Calculated properties

- Co (cobalt) (Fm-3m, #225): DFT (PBEsol) ρ_calc 9.368 g/cc, mean nearest-neighbour distance 2.454 Å, cell length a 3.470 Å, avg. NN distance at the Co site (12 neighbors) 2.454 Å; vs observed: density = 8.8 g/cm³ (fcc, 298 K), a = 3.545 Å (fcc, bulk)
- TiTa (R-3m): DFT (PBE) ρ_calc 10.52 g/cc, mean nearest-neighbour distance 2.943 Å, cell length a 2.947 Å, unit-cell edge length c 14.41 Å, shortest Ti–X distance (X any atom) 2.943 Å
- Sn5C4Ge (P3m1, #156): DFT (PBEsol) ρ_calc 6.468 g/cc, mean nearest-neighbour distance 2.226 Å, cell length a 3.505 Å, unit-cell edge length c 17.24 Å, average distance from the Sn site to its first coordination shell 2.168 Å
- cubic perovskite STO, uniaxial strain ε = +1% along [110]: DFT (PBEsol) ρ_calc 5.145 g/cc, mean nearest-neighbour distance 2.107 Å, smallest first-neighbour distance of oxygen 1.941 Å, maximum first-shell bond length around oxygen 1.953 Å, average lateral strain -0.236 %; vs observed: unstrained SrTiO3 (cubic, Pm-3m): density = 5.1 g/cm³ (298 K)
- TiSiN2O (Cc): DFT-LDA ρ_calc 2.872 g/cc, mean nearest-neighbour distance 1.702 Å, cell length a 9.497 Å, unit-cell edge length b 5.774 Å, unit-cell edge length c 5.059 Å, lattice parameter β (conventional cell) 90.15 °
- cubic CsSnI3 (Pm-3m): DFT (PBEsol) ρ_calc 4.498 g/cc, mean nearest-neighbour distance 3.334 Å, cell length a 6.157 Å, avg. NN distance at the Sn site (6 neighbors) 3.079 Å; vs observed: a = 6.219 Å (α, cubic perovskite, high-temperature phase, stable above 426 K)
- CsI3 (cesium triiodide) (I4/mmm, #139): PBE+D3(BJ) ρ_calc 5.040 g/cc, mean nearest-neighbour distance 3.534 Å, cell length a 4.997 Å, unit-cell edge length c 13.55 Å, avg. NN distance at the Cs site (4 neighbors) 3.534 Å; vs observed: CsI3 (orthorhombic, Pnma): density = 4.47 g/cm³ (298 K)
- Sn2BiTaO6 (Pmm2): rev-vdW-DF2 ρ_calc 7.250 g/cc, mean nearest-neighbour distance 2.071 Å, cell length a 3.888 Å, unit-cell edge length b 7.978 Å, unit-cell edge length c 5.342 Å, avg. NN distance at the Sn site (6 neighbors) 2.549 Å
- tetragonal YNbO4 (I41/a), at 5 GPa: r2SCAN meta-GGA ρ_calc 5.690 g/cc, mean nearest-neighbour distance 1.944 Å, shortest Nb–X distance (X any atom) 1.871 Å; vs observed: YNbO4 (fergusonite, tetragonal, I41/a) at ambient pressure: density = 5.7 g/cm³ (natural mineral)
- ZrCdCSe (P3m1, #156): DFT (PBE) ρ_calc 5.224 g/cc, mean nearest-neighbour distance 2.236 Å, cell length a 4.041 Å, unit-cell edge length c 6.621 Å, avg. NN distance at the Cd site (3 neighbors) 2.357 Å
- CoAl (cobalt aluminide) (P2_13, #198): DFT (PBE) ρ_calc 5.890 g/cc, mean nearest-neighbour distance 2.381 Å, cell length a 4.593 Å, avg. NN distance at the Co site (7 neighbors) 2.462 Å; vs observed: CoAl (B2, Pm-3m): density = 6.14 g/cm³ (from lattice parameters)
- SnV2CdO6 (R3, #146): DFT (PBEsol) ρ_calc 5.887 g/cc, mean nearest-neighbour distance 1.940 Å, cell length a 5.117 Å, unit-cell edge length c 16.01 Å, avg. NN distance at the V site (6 neighbors) 1.937 Å
- SrSn3 (Pm-3m): DFT (PBEsol) ρ_calc 6.744 g/cc, mean nearest-neighbour distance 3.381 Å, cell length a 4.781 Å, avg. NN distance at the Sr site (12 neighbors) 3.381 Å
- WS3 (tungsten trisulfide) (P4/nmm, #129), P = 4 GPa: DFT (PBEsol) ρ_calc 4.861 g/cc, mean nearest-neighbour distance 2.233 Å, shortest W–X distance (X any atom) 2.175 Å
- NiMo (P-6m2, #187): DFT (PBEsol) ρ_calc 9.886 g/cc, mean nearest-neighbour distance 2.619 Å, cell length a 2.659 Å, unit-cell edge length c 4.243 Å, avg. NN distance at the Mo site (12 neighbors) 2.639 Å
- AlGaNSb (P3m1, #156): DFT (PBEsol) ρ_calc 5.387 g/cc, mean nearest-neighbour distance 2.111 Å, cell length a 3.125 Å, unit-cell edge length c 8.474 Å, avg. NN distance at the N site (4 neighbors) 1.926 Å
- PtPdCo (I4mm, #107): DFT (PBE) ρ_calc 14.16 g/cc, mean nearest-neighbour distance 2.627 Å, cell length a 2.724 Å, unit-cell edge length c 11.39 Å, avg. NN distance at the Pt site (12 neighbors) 2.734 Å
- Pb2GeSn (Pmm2, #25): DFT (PBEsol) ρ_calc 7.214 g/cc, mean nearest-neighbour distance 2.774 Å, cell length a 4.561 Å, unit-cell edge length b 4.581 Å, avg. NN distance at the Pb site (4 neighbors) 2.882 Å
- SiPb (P6_3/mmc, #194): DFT (PBE) ρ_calc 7.629 g/cc, mean nearest-neighbour distance 2.962 Å, cell length a 3.967 Å, unit-cell edge length c 7.515 Å, shortest Pb–X distance (X any atom) 2.962 Å
- CsCl-type LiPd (Pm-3m): DFT (PBE) ρ_calc 7.029 g/cc, mean nearest-neighbour distance 2.591 Å, cell length a 2.992 Å, avg. NN distance at the Pd site (8 neighbors) 2.591 Å; vs observed: a = 2.986 Å (diffraction)
- SiH4 (silane) (Cmcm, #63): DFT (PBEsol) ρ_calc 1.569 g/cc, mean nearest-neighbour distance 1.057 Å, cell length a 3.702 Å, unit-cell edge length b 9.328 Å, unit-cell edge length c 3.936 Å, avg. NN distance at the Si site (3 neighbors) 2.092 Å
- ZrMoS5 (Pm), at 4 GPa: DFT (PBE) ρ_calc 3.835 g/cc, mean nearest-neighbour distance 2.335 Å, smallest first-neighbour distance of molybdenum 2.178 Å, maximum first-shell bond length around molybdenum 2.659 Å, ΔV/V0 -11.78 %
- SnScY (I4/mmm, #139): DFT (PBE) ρ_calc 5.237 g/cc, mean nearest-neighbour distance 3.106 Å, cell length a 4.448 Å, unit-cell edge length c 16.20 Å, avg. NN distance at the Sn site (9 neighbors) 3.149 Å
- Cd4Se3S (Pm-3m, #221), -1% (001) biaxial strain: DFT (PBEsol) ρ_calc 7.003 g/cc, mean nearest-neighbour distance 2.756 Å, smallest first-neighbour distance of cadmium 2.756 Å, maximum first-shell bond length around cadmium 2.805 Å, lattice strain Δd/d0 of the (001) planes 0.774 %
- Y5AlP6 (P-6m2): DFT (PBEsol) ρ_calc 3.500 g/cc, mean nearest-neighbour distance 2.667 Å, cell length a 4.686 Å, unit-cell edge length c 16.40 Å, avg. NN distance at the P site (5 neighbors) 2.717 Å
- LaOBiTe2 (P4/nmm, #129): PBE+D3(BJ) ρ_calc 7.186 g/cc, mean nearest-neighbour distance 2.730 Å, cell length a 4.266 Å, unit-cell edge length c 15.72 Å, average distance from the Te site to its first coordination shell 3.047 Å
- Bi2Te3 (bismuth telluride) (Pnma, #62): DFT (PBE) ρ_calc 7.056 g/cc, mean nearest-neighbour distance 3.002 Å, cell length a 14.00 Å, unit-cell edge length b 4.400 Å, unit-cell edge length c 12.23 Å, average distance from the Te site to its first coordination shell 3.189 Å; vs observed: Bi2Te3 (trigonal, R-3m): density = 7.86 g/cm³
- 6H-silicon carbide (P6_3mc, #186): DFT (PBEsol) ρ_calc 3.221 g/cc, mean nearest-neighbour distance 1.885 Å, cell length a 3.079 Å, unit-cell edge length c 15.11 Å, shortest Si–X distance (X any atom) 1.884 Å; vs observed: density = 3.22 g/cm³ (6H, ceramic, commercial pressure-densified, proprietary additives), a = 3.08, c = 15.1 Å (α, 298 K)
- SnSe (Pm-3m): DFT (PBEsol) ρ_calc 7.029 g/cc, mean nearest-neighbour distance 3.119 Å, cell length a 3.601 Å, shortest Sn–X distance (X any atom) 3.119 Å; vs observed: SnSe (orthorhombic distorted rock salt, Pnma): density = 6.18 g/cm³ (300 K)
- WSiC2 (P3m1, #156): DFT (PBEsol) ρ_calc 8.533 g/cc, mean nearest-neighbour distance 1.935 Å, cell length a 3.092 Å, unit-cell edge length c 11.09 Å, avg. NN distance at the W site (4 neighbors) 2.039 Å
- RbH8InN4 (P4/n, #85): DFT (PBEsol) ρ_calc 2.811 g/cc, mean nearest-neighbour distance 1.245 Å, cell length a 7.590 Å, unit-cell edge length c 5.422 Å, avg. NN distance at the In site (4 neighbors) 2.120 Å
- SrMgB8 (Pmn21): DFT (PBE) ρ_calc 3.316 g/cc, mean nearest-neighbour distance 1.898 Å, cell length a 4.425 Å, unit-cell edge length b 5.573 Å, unit-cell edge length c 8.059 Å, avg. NN distance at the Sr site (15 neighbors) 2.818 Å